intermetallic Ni3Ag2PtCu9 [Cm] was studied in PBEsol, where its net magnetization equals 0.04 μ_B/atom.
CoB2O4 [C2/c] (↑↑↓↓ spin order) was studied in N12, where its net magnetization equals 0.00 μ_B/atom.
Within PBEsol, Fe5CoZn2 [Pbam] is found to have a net magnetization of 1.70 μ_B/atom.
intermetallic Fe3Ni [P2/m] was studied in MS1, where its net magnetization equals 2.16 μ_B/atom.
Within WC, CoZn [Pmmn] is found to have a net magnetization of 0.61 μ_B/atom.
intermetallic Hf2CrMn [Fm-3m] (ε_[111] = -2%, uniaxial) was studied in r2SCAN+SOC, where its net magnetization equals 0.68 μ_B/atom.
Within LDA, intermetallic CoPdAu2In [P3m1] is found to have a net magnetization of 0.00 μ_B/atom.
Within HSE06, intermetallic Ru4Co5 [I4/mmm] is found to have a net magnetization of 1.48 μ_B/atom.
RuCoSi [P4/nmm] (+3% biaxial strain in the (001) plane) was studied in r2SCAN, where its net magnetization equals 0.48 μ_B/atom.
L21 Co2MnGa (ε_[110] = -0.8%, uniaxial) was studied in MGGAC, where its net magnetization equals 1.10 μ_B/atom. Measurements on unstrained Co2MnGa (L21 full Heusler, Fm-3m) find a saturation moment per atom of 1 μB (single crystal, SQUID magnetometry).
Fe5Ge7 [I4mm] was studied in PBEsol, where its net magnetization equals 0.42 μ_B/atom.
Mn3CoNi4 [P4/mmm] was studied in LDA, where its net magnetization equals 0.76 μ_B/atom.
Within v2-sregTM, Rb3RhO4 (rubidium rhodium oxide) [I4/mmm] is found to have a net magnetization of 0.25 μ_B/atom.
intermetallic Ni9ZnBi2 [P4/mmm] was studied in MS0, where its net magnetization equals 0.33 μ_B/atom.
Within r2SCAN, intermetallic FeCo3Ni3 [I4mm] is found to have a net magnetization of 1.48 μ_B/atom.
intermetallic HfMnRhNi [F-43m] was studied in revTPSS, where its net magnetization equals 1.09 μ_B/atom.